Simulation summary

Ca4AsSe2Cl (I4/mmm) by DFT (r2SCAN) (remark: doubtful) -> conduction-band effective mass 0.42 m_0
Al4AgMg (C2/m), under biaxial strain of +2.4% in the (001) plane by EAM (force field) -> strain energy 4.324 meV/atom, average in-plane stress (tensile positive) 1.470 GPa
In3GaP3Sb (Pm) by PET-MAD-S 1.6 (machine-learned potential) -> lowest zone-center optical phonon frequency (negative if imaginary) 39.73 cm-1
InScN2 (Pmma) by DSH -> calculated min. direct gap 2.292 eV
RhNb (Pm-3m) by DFT (r2SCAN) -> electronic density of states near the Fermi level (within about 0.2 eV) 1.658 states/eV per atom, mean magnitude of the group velocity on the Fermi surface 4.135 10⁵ m/s
A15 IrV3 by r2SCAN+SOC -> average volume per atom 13.4 Å3/atom; vs experiment: volume = 13.70 Å³/atom (diffraction)
Ti3Pt3GeSi2 (Imm2) by sX-LDA -> calculated Eg 1.13 eV
SiBiTe3 (P-31m) by LC-ωPBE -> calculated Eg 4.90 eV; vs experiment: SiBiTe3 (R-3): band gap = 0.25 eV (infrared absorption edge)